DFT results

## Na2TaNbO6 in R-3, neutral Nb vacancy, 40-atom cell, from the pure elements
SevenNet-l3i5 (machine-learned potential) results
formation energy: 16.55 eV

## LaSO in Cmce, (110) surface, 5.4 Å film
DFT (LDA) results
electron affinity: 2.07 eV

## L12 TiPt3 in Pm-3m
PET-OMAD-S (machine-learned potential) results
formation energy: -0.88 eV per atom

## ZrNbC2 in No. 166, (11-20) facet, slab thickness = 8.0 Å
DFT-r2SCAN results
surface energy: 3.24 J/m²

## ordered InSe0.25S0.75 in No. 221
DFT-PBEsol results
elastic Debye temperature: 191.0 K

## RbCd4As3 in No. 166, V_Cd^{0} (3-fold site), periodic cell with 32 atoms
DFT-PBE results
density of states within about 0.4 eV of the Fermi level: 0.234 states/eV per atom

## Ca2PI in No. 166
DFT-r2SCAN results
volume: 29.8 Å³ per atom
experimental value: volume 29.75 Å³/atom (diffraction)

## CaNiPI in R3m, sheet, 2 layers
DFT (LDA) results
remark: doubtful
cleavage energy: 0.18 J/m²

## K2ZnCdO3 in No. 4
MACE-MPA-0 (machine-learned potential) results
transverse speed of sound in a polycrystal: 2.398 km/s
elastic Debye temperature: 307.8 K

## wurtzite ZnS in P63mc
DFT-PBEsol results
volume: 19.2 Å³ per atom
experimental value: volume 19.81 Å³/atom (diffraction)

## MnSb in P63/mmc, (11-20) surface, 8.0 Å film
DFT-r2SCAN results
remark: doubtful: it includes the strain energy of another functional's geometry
surface energy: 0.88 J/m²

## Tl2WCl6 in Fm-3m
r²SCAN+SOC results
remark: doubtful: it includes the strain energy of another functional's geometry
formation energy: -1.05 eV per atom

## Li2GeO3 in Cmc21, (100) surface, 9.6 Å film
MACE-MPA-0+D3(BJ) (machine-learned potential) results
surface energy: 0.89 J/m²

## Bi2ZnS4 in No. 122
PBE+D3 results
formation energy: -0.50 eV per atom

## ordered ZnHf0.75Zr0.25O3 in No. 146
DFT-PBEsol results
formation energy: -2.71 eV per atom

## Fe3NiSbAs7 in No. 6
AM05 results
density of states within about 0.4 eV of the Fermi level: 0.419 states/eV per atom
spin polarisation near the Fermi level: 9.73 %
largest spin moment on one atom: 0.544 μB

## Zn4Se2TeS in I-42m, neutral Se-on-S antisite, 32-atom cell, from the pure elements
DFT-r2SCAN results
formation energy: 0.28 eV

## ordered ZrGe0.5Si0.5O4 in No. 35, V_Zr^{0} (site 2 of 2), periodic cell with 24 atoms
DFT-r2SCAN results
net spin moment of the cell: 4 μB
largest spin moment on one atom: 0.593 μB

## Hf3SSe5 in R3, sheet, 1 layer
rSCAN results
hole mass (harmonic mean over directions): 0.209 m_e

## Ni3In2Bi2 in C2/m, (010) surface, 10.4 Å film
DFT-r2SCAN results
work function: 4.29 eV

## 2H-tungsten diselenide in No. 194, V_W^{0}, 24-atom simulation cell, +0.8% equibiaxial strain parallel to (0001)
DFT-PBE results
remark: doubtful: the moment doesn't fit the electron count, so bands are partly filled on this k-mesh
net spin moment of the cell: 0.689 μB
largest spin moment on one atom: 0.103 μB

## wurtzite silver iodide, Se_I, substituted fraction x = 1/18
DFT-PBEsol results
lattice constant a: 4.525 Å
lattice constant c: 7.427 Å
mean distance from the doped site to its 4 nearest neighbours: 2.515 Å
change in volume per atom: -1.754 %

## tungsten, (111) facet, slab thickness = 12.9 Å
MEAM (force field) results
surface energy: 4.01 J/m²
experimental value: W (Im-3m): mean surface energy 2.9 J/m² (crystal-vapor)

## ordered Rb0.5K0.5NbO3 in No. 123
DFT-PBEsol results
volume: 12.9 Å³ per atom

## GdFe2Ge2 in No. 139, (100) facet, slab thickness = 4.0 Å
DFT-PBEsol results
surface energy: 1.73 J/m²

## MoAsI in No. 160, atomically thin sheet, 5 monolayers
PBE+D3(BJ) results
remark: doubtful
work function: 5.32 eV

## Ge3SiO8 in P2/m, Al substituting for Ge (site 2 of 2), 16.7% Al
DFT-PBE results
lattice constant a: 4.417 Å
lattice constant b: 2.849 Å
lattice constant c: 8.848 Å
mean distance from the doped site to its 6 nearest neighbours: 1.903 Å
change in volume per atom: -0.418 %

## AlTaCSi in No. 160, (11-20) facet, slab thickness = 4.5 Å
DFT-PBEsol results
calculated band gap: 0.00 eV

## ferric sulfide in No. 167
DFT-PBE results
volume: 13.9 Å³ per atom

## WRu3 in No. 194, (0001) facet, slab thickness = 4.3 Å
DFT-PBEsol results
density of states within about 0.2 eV of the Fermi level: 1.121 states/eV per atom

## RuCoSi2 in No. 4
PET-OMat-S (machine-learned potential) results
remark: without LO-TO splitting
highest zone-center phonon: 443 cm⁻¹

## CoNi3Al4 in Im-3m, neutral B interstitial, 32-atom cell, from the pure elements
DFT-r2SCAN results
remark: doubtful: it includes the strain energy of another functional's geometry
formation energy: 3.58 eV